First-principles data

LDA predicts that Hf4Cd3PbN2 [P-3m1, No. 164] has a volume per atom of 17.0 Å^3/atom.
r²SCAN predicts that the (100) surface of Ti7NbN8 [Fm-3m] (remark: on the TiN side of (100), O next to Ti, H to N and Ti) has an E_a(H2O* dissociation, r2SCAN) of 0.27 eV and a r2SCAN transition-state energy for H2O dissociation of -0.35 eV.
r2SCAN+rVV10 gives In2GaAs3 [Cmc21, No. 36] an E_f of -0.37 eV atom⁻¹.
GGA-PBEsol gives MgZr2Cu2 [P4/mbm] an average formation energy E_f for a vacancy set of 1.69 eV.
r2SCAN+rVV10 predicts that K2CaSnF6 [Pc, No. 7] has a net magnetic moment μ of 0.00 μ_B/atom.
r2SCAN+rVV10, against HSE06's band edges gives a P(S) center in KAsS2 [R-3, No. 148] an acceptor level above the VBM of 1.04 eV, a distance of the deepest charge transition level from the closer band edge of 1.04 eV, a peak position of the acceptor luminescence band of 1.21 eV and a classical carrier capture barrier ΔE_b of 0.99 eV.
r2SCAN+U+rVV10 predicts that Tl23Cu8RuBr48 [P-1, No. 2] has a K_0 of 27 GPa.
the filling of voids (a learned potential's choice of filling) gives VSi2O6 [P-1] (element: Li) an inserted Li per f.u. of 0.5.
r²SCAN predicts that V12Re3Tc [Cmmm, No. 65] has a net magnetic moment μ of 0.00 μ_B/atom.
r²SCAN gives Rh5IrSe8 [P2, No. 3] a net magnetic moment μ of 0.00 μ_B/atom.
Experimentally, VSi2 (P6422) has a bulk modulus of 167.2 GPa (single crystal, Hill average of measured single-crystal elastic constants). GGA-PBEsol gives C40 VSi2 a K_0 of 188 GPa.
r²SCAN predicts that BaMg4Ga (102) [Pmma, No. 51] has a surface energy per unit area of 0.66 J/m^2.
As measured, Mg2NiH4 (C2/m) has a volume of 9.81 Å³/atom (diffraction). r²SCAN gives monoclinic Mg2NiH4 a volume per atom of 9.5 Å^3/atom.
r²SCAN predicts that Ce2HfN3 [P-3m1] has a calculated energy band gap of 0.00 eV.
r²SCAN predicts that Sr5Ru3H16 [Imm2, No. 44] has an E_f of -0.60 eV atom⁻¹.
r2SCAN+U predicts that Mg3CoV4P16O48 [P2, No. 3] (remark: the magnetic order is undecided) has a largest site-resolved magnetic moment of 2.63 μB, a spontaneous magnetization of 0.12 T and an energy by which FM order is favored over the best competing order of -2 meV per magnetic atom.
r²SCAN predicts that Dy2O2Se [P-3m1, No. 164] has a volume per atom of 17.2 Å^3/atom.
r²SCAN gives Ca2La3N4 [C2/m, No. 12] a K_0 of 82 GPa.
r²SCAN predicts that Tl4Sr8GaNb10ReO40 [P4/m, No. 83] has an E_f of -2.79 eV atom⁻¹.
r2SCAN+rVV10 gives Bi3Sb2Cl15 [Cc, No. 9] a volume per atom of 26.3 Å^3/atom.
r2SCANh predicts that Ag16Hg7PdGe8S32 [P1, No. 1] has an E_f of -0.32 eV atom⁻¹.
r²SCAN predicts that ZnPdO3 [R-3] has a volume per atom of 10.6 Å^3/atom.
HSE gives SrZr4N6 [Cmcm, No. 63] a calculated smallest direct band-gap energy E_g,dir of 1.42 eV and a calculated band gap in the presence of spin-orbit coupling of 1.42 eV.
HSE gives Tl11Sr12AuBr24Cl12 [Imm2] a calculated energy band gap of 4.41 eV.
r²SCAN predicts that Tl3PbAl7O13 [R3c, No. 161] has a net magnetic moment μ of 0.00 μ_B/atom.
r²SCAN predicts that KBaBiSnO6 [F-43m, No. 216] has a K_0 of 128 GPa.
r2SCAN+rVV10 predicts that BaYSbS [P4/nmm, No. 129] has an E_f of -1.88 eV atom⁻¹.
HSE06 with spin-orbit coupling where it matters, at 300 K predicts that InAlSe2 [C2/c, No. 15] (carriers: holes) has a valence-band DOS effective mass m_d* from HSE06 of 0.52 m₀.
r²SCAN predicts that the (111) surface of Zn2Hf5O12 [P-1] has a molecular CH4 adsorption energy (DFT, r2SCAN) of -0.14 eV.
the study of adsorption in HSE06 (starting from r2SCAN's structures) predicts that Zr32BC24N7 (001) [Pmmm, No. 47] has an E_ads(H) from HSE06 of -0.73 eV, an E_ads(N) from HSE06 of -1.13 eV and a ΔΔE_ads(H − N) from HSE06 hybrid DFT of 0.40 eV.
r²SCAN predicts that AcInGe [Cmcm, No. 63] has a net magnetic moment μ of 0.00 μ_B/atom.
r²SCAN predicts that Pd2Cu8AgAu13 [Cmm2] has a K_0 of 154 GPa.